DFT results

crystal & symmetry & system & functional & remark & result & expt. \\
\hline
Mn2WO5 & P21/c & - & r2SCAN+U & - & E_f -2.2 eV per atom & - \\
AsSe2 & P-1 & - & HSE & - & calculated direct gap Eg^dir 1.68 eV & - \\
La2MnN4 & Pnma & j: 0.2, double counting: fixed, bands: r2scan, kelvin: 600 & r2SCAN+DMFT at 600 K with J = 0.2 eV and a fixed double counting & - & magnetic-ion contribution to the states at the poorer edge of the DMFT gap (0 if there is no gap or a wide band sets it) 0.00 % & - \\
ZnTa2N4 & P212121 & - & r²SCAN & - & calculated energy gap 1.2 eV & - \\
NiPdAu3 & Cm & - & GGA-PBEsol & - & modulus of elasticity in shear 43 GPa; E 121 GPa & - \\
chalcopyrite CuInSe2 & I-42d & - & r2SCAN+rVV10 & - & crystallographic density Dx 5.77 g/cm3; decomposition energy (negative if stable) -33 meV/atom; cohesive energy (E_coh) 3.58 eV per atom & density 5.77 g/cm³ (chalcopyrite), cohesive energy 3.239 eV per atom (heat of atomization) \\
CuFeRh4O8 & F-43m & - & r2SCAN+U & - & crystallographic density Dx 7.05 g/cm3 & - \\
CeYPaO6 & Imm2 & - & r²SCAN & - & bulk modulus B0 202 GPa & - \\
ZnFe2V3O11 & P-1 & - & r2SCAN+U & not an altermagnet & transport spin polarization for the optimal current direction 0.00 %; maximal altermagnetic spin-splitting energy 0.00 eV; mean altermagnetic band splitting 0.000 eV & - \\
BiIn3Te6 & R-3m & - & r2SCAN+rVV10 & - & E_f -0.3 eV per atom & - \\
MgTe & F-43m & (211) surface & r²SCAN & - & surface energy 0.5 J/m² & - \\
LaMo3N5 & P4/mmm & - & r²SCAN & - & crystallographic density Dx 7.51 g/cm3; decomposition energy (negative if stable) 106 meV/atom; cohesive energy (E_coh) 5.76 eV per atom; D(EF) 0.30 per eV per atom & - \\
Cu2Co3O4 & Pc & - & r2SCAN+U & - & calculated direct gap Eg^dir 0.84 eV & - \\
Cd3TeO5 & P21 & - & r2SCAN+rVV10 & - & E_f -1.2 eV per atom & - \\
NbCrCo2 & P3m1 & - & r²SCAN & - & crystallographic density Dx 8.34 g/cm3; decomposition energy (negative if stable) 97 meV/atom; cohesive energy (E_coh) 4.81 eV per atom; D(EF) 0.67 per eV per atom & - \\
SrTiTeO5 & P-1 & - & the learned potential PET-MAD, at its own relaxed structure and not DFT's & - & volume after relaxation with a machine learning potential 14.58 Å^3/atom; formation energy from a machine learning potential at its own optimized geometries -2.540 eV per atom; ΔE_MLIP vs. competing phases (all phases MLIP-relaxed) 34 meV/atom & - \\
ordered W0.5Mo0.5N2 & P-6m2 & - & r²SCAN & - & modulus of elasticity in shear 229 GPa; E 567 GPa & - \\
Au6AlP3 & P-3m1 & - & r2SCAN+rVV10 & - & magnetic moment 0.0 Bohr magnetons per atom & - \\
ScRuSn2 & P-3m1 & - & r²SCAN & - & volume per atom 21 Å^3/atom & - \\
In2WO6 & P321 & - & r2SCAN+rVV10 & - & magnetic moment 0.0 Bohr magnetons per atom & - \\
VO2F & P1 & - & HSE & - & calculated energy gap 3.1 eV & - \\
Mn4OsIrPd4 & Amm2 & - & r²SCAN & - & modulus of elasticity in shear 67 GPa; E 177 GPa & - \\
NaMnAs & P4/nmm & - & r2SCAN+rVV10 & - & volume per atom 20 Å^3/atom & volume 20.87 Å³/atom (diffraction) \\
LiNiRuO4 & Imma & - & r2SCAN+U & - & magnetic moment 0.1 Bohr magnetons per atom & - \\